crystal  symmetry  system  theory  atomic volume [A^3/atom]  experimental value
Li3TaSSe3  #160  -  SevenNet-0 (machine-learned potential)  29.7  -
cubic perovskite BaNbO3  #221  -  SCAN+rVV10  13.7  volume 13.18 Å³/atom (diffraction)
RbNbH6  #47  at 2.5 GPa  r2SCAN+D3(BJ)  10.5  -
LaGaO3  Imma  -  GGA-PBEsol  11.7  LaGaO3 (Pnma): volume 11.78 Å³/atom (diffraction)
α-PbO2-type SnO2  -  uniaxially strained by -2.4% along [001]  r²SCAN  11.8  unstrained SnO2 (P42/mnm): volume 11.91 Å³/atom (diffraction)
MoIr2Co  Cmcm  +1.5% biaxial strain in the (001) plane  r²SCAN  13.7  -
RuW3Ni2Ag2Al8  Fmmm  -  GGA-PBEsol  14.2  -
CdZr3C2  #194  -  r²SCAN  16.7  -
SrCuSCl  #129  -  GGA-PBEsol  20.1  -
BaAgBi  P63/mmc  +3% biaxial strain in the (11-20) plane  MACE-MPA-0 (machine-learned potential)  35.1  unstrained BaAgBi (P63/mmc): volume 32.17 Å³/atom (293 K, diffraction)
ZrNb2VN4  #10  (100)-layered antiferromagnetic order  GGA-PBEsol  10.4  -
ZrB12  Fm-3m  -  PBEsol+D3(BJ)-ATM  7.6  volume 7.82 Å³/atom (293 K, diffraction)